Within RPBE, the (100) surface plane of Ge$_{2}$Te$_{2}$Zr$_{5}$ in Cmce, no. 64 is found to have a H adsorption energy (RPBE) of -0.66 eV.
The (001) surface of CaTa2Ru3 in P4/mmm was studied in r2SCAN, where its E$_{vac}$ − E$_{F}$ equals 2.29 eV.
The (152) surface plane of CdMg$_{2}$Se$_{5}$Zn$_{2}$ in Imm2, no. 44 was studied in r2SCAN, where its surface energy per unit area equals 0.45 J/m2.
dinitrogen tetraoxide in Im$\bar{3}$, no. 204 was studied in r2SCAN+rVV10, where its average volume per atom equals 16.9 Å³ per atom. When N2O4 (P21/c) is measured, the volume is 13.54 Å³/atom (228 K, diffraction).
The point defect Na$_\text{Zn}$ in Mg$_{4}$Se$_{5}$Zn in R3m, no. 160 was studied in the study of a defect in DD-RSH-CAM (in r2SCAN+rVV10's lattice), where its donor ionisation energy E$_{C}$ − E$_{D}$ calculated with DD-RSH-CAM equals 2.93 eV, its defect acceptor level above the VBM (DD-RSH-CAM) equals 1.16 eV and its DD-RSH-CAM energy separation between the deepest defect level and the nearer of the VBM and CBM equals 1.16 eV.
Within r2SCAN+rVV10, AsGa$_{3}$Se$_{2}$Te in Cm, no. 8 is found to have a shear elastic modulus of 28 GPa and a Young's modulus of elasticity of 69 GPa.
Within r2SCAN, Bi$_{2}$In$_{3}$O$_{8}$ in C2/m, no. 12 is found to have an average volume per atom of 14.6 Å³ per atom.
Ba2VO4 in P21/c was studied in HSE06, where its ΔE$_{f}$ equals -2.87 eV atom⁻¹.
Al$_{15}$MoO$_{32}$Sn$_{8}$ in P1, no. 1 was studied in r2SCAN, where its ΔE$_{f}$ equals -2.57 eV atom⁻¹.
BiHgP in P3m1, no. 156 was studied in r2SCAN+rVV10, where its ρ equals 9.49 g cm⁻³, its formation energy with respect to competing phases equals 136 meV per atom, its cohesive energy equals 2.14 eV atom⁻¹ and its D(E$_{F}$) equals 0.27 per eV per atom.
Within HSE06+D3, Dy3Al5O12 in Ia-3d (remark: 4f moments left out) is found to have a net magnetization of 0.00 μB per atom.
Within r2SCAN+rVV10, Y4BBr5 in C2/m is found to have a ρ of 4.76 g cm⁻³, a formation energy with respect to competing phases of 1 meV per atom, a cohesive energy of 4.76 eV atom⁻¹ and a D(E$_{F}$) of 0.39 per eV per atom.
silver(I) hexafluoroarsenate in Fm$\bar{3}$m, no. 225 was studied in G0W0@r2SCAN, where its calculated fundamental band gap from G₀W₀ equals 5.83 eV.
Within r2SCAN, Bi$_{16}$Gd$_{15}$LaO$_{48}$ in R3, no. 146 is found to have a shear elastic modulus of 35 GPa and a Young's modulus of elasticity of 92 GPa.
Within r2SCAN, Pd$_{15}$ThY$_{4}$ in P4/mmm, no. 123 is found to have an average volume per atom of 17.4 Å³ per atom.
Within r2SCAN+rVV10, the (111) surface of WSi15F64 in P-43m is found to have a surface energy per unit area of 0.13 J/m2.
Within r2SCAN+rVV10, BCsK$_{2}$S$_{3}$ in Pmmn, no. 59 is found to have a crystal elongation from the Wulff construction of 1.187, an equilibrium morphology flatness of 1.19, a percentage of total facet area from the dominant form in the equilibrium morphology of 52 %, a Wulff-shape surface energy Σγ_hkl A$_{hkl}$/ΣA_hkl of 0.27 J/m2 and a 5 nm particle formation energy of -1.136 eV atom⁻¹.
Ca$_{3}$Ni$_{2}$Sn$_{3}$ in Cmcm, no. 63 was studied in r2SCAN, where its ρ equals 5.31 g cm⁻³, its formation energy with respect to competing phases equals 8 meV per atom, its cohesive energy equals 3.71 eV atom⁻¹ and its D(E$_{F}$) equals 0.68 per eV per atom.
Within r2SCAN+rVV10, FeRhSb$_{6}$ in C2/m, no. 12 is found to have an incompressibility of 89 GPa.
The (0001) surface plane of palmierite-type Ba$_{3}$Nb$_{2}$O$_{8}$ in R$\bar{3}$m, no. 166 was studied in r2SCAN, where its surface energy per unit area equals 0.71 J/m2.
The point defect H$_\text{i}$ in Al$_{2}$Ca$_{3}$P$_{4}$ in C2/c, no. 15 was studied in the study of a defect (r2SCAN+rVV10, against HSE06's band edges), where its defect formation energy E$_{f}$ (E$_{F}$ at midgap, most favorable chemical potentials) equals 1.21 eV.
The (301) surface plane of FePd$_{8}$ in I4/mmm, no. 139 was studied in r2SCAN, where its H$_{2}$S adsorption energy ΔE$_{ads}$ in the molecular state from r2SCAN equals -0.77 eV.
The (12$\bar{3}$1) surface plane of C$_{6}$N$_{6}$O$_{3}$ in P6$_{3}$/m, no. 176 was studied in r2SCAN+rVV10, where its surface energy per unit area equals 0.13 J/m2.
As$_{5}$Ca$_{2}$Ni$_{6}$ in I4/mmm, no. 139 was studied in r2SCAN, where its average volume per atom equals 15.6 Å³ per atom.
CaPt$_{5}$Si$_{12}$ in C2/m, no. 12 was studied in r2SCAN, where its shear elastic modulus equals 64 GPa and its Young's modulus of elasticity equals 168 GPa.
Rh$_{3}$SiZn$_{2}$ in Cmmm, no. 65 was studied in r2SCAN, where its average volume per atom equals 13.0 Å³ per atom.
Within r2SCAN+rVV10, Rb2MgBr4 in I4/mmm is found to have an incompressibility of 21 GPa.
Within r2SCAN, B2 RuV in Pm$\bar{3}$m, no. 221 is found to have a maximum local magnetic moment of 0.93 μB, a magnetic polarization J of 0.35 T, an absolute spin polarisation at the Fermi level of 70 % and a min(E$_{non}$-FM) − E$_{FM}$ of 43 meV per magnetic atom.
Hg$_{8}$NiTe$_{12}$Zn$_{3}$ in P1, no. 1 was studied in r2SCAN+rVV10, where its shear elastic modulus equals 13 GPa and its Young's modulus of elasticity equals 36 GPa.
The (311) surface plane of As$_{8}$Ga$_{7}$In in F$\bar{4}$3m, no. 216 was studied in r2SCAN, where its surface energy per unit area equals 0.84 J/m2.
Within HSE06, Sn2GeSi in I-42d is found to have a ΔE$_{f}$ of 0.09 eV atom⁻¹.
Within r2SCAN+D4, As$_{2}$Se$_{6}$Te in C2/m, no. 12 is found to have an E$_{exf}$ per unit area of 20.2 meV/Å^2 and an exfoliation energy without dispersion correction of 7.41 meV/Å^2.